Calculated properties

r2SCAN+rVV10 predicts that Rb2NiBr6 in P2/m has a magnetic moment of 0.00 μB per atom.
PBE gives Th2S3-type titanium(III) oxide a V/N of 9.3 A^3/atom. As measured, Ti2O3 (R-3c) has a volume of 10.44 Å³/atom (diffraction).
r2SCAN+rVV10 gives TiCCl4F4 in P-1 a V/N of 19.9 A^3/atom.
r²SCAN predicts that Ag2Fe4Se2S5 in #5 has a D_calc of 4.42 g/cc, an energy above the convex hull of competing phases of 32 meV atom⁻¹ and a cohesion energy of 3.82 eV atom⁻¹.